Computed values

compound, symmetry, system, theory, result, observed
orthorhombic Ge2Si2Ti5W(1 0 0) surface, No. 65, 5.3 Å slab, r2SCAN, work function Φ 3.86 eV, -
orthorhombic BiGaO4, No. 65, -, HSE06, computed energy gap 0.77 eV, -
trigonal PdPt2Sr6(10-11) surface, No. 162, 14.1 Å slab, r2SCAN, DOS within ~0.2 eV of E_F 0.528 states/eV per atom, -
scheelite-type CaMoO4, I41/a, -, vdW-DF, computed widest DOS gap near the Fermi level E_F 3.506 eV; computed HOMO-LUMO gap 3.506 eV, "band gap = 3.87 eV (powder, optical band gap)"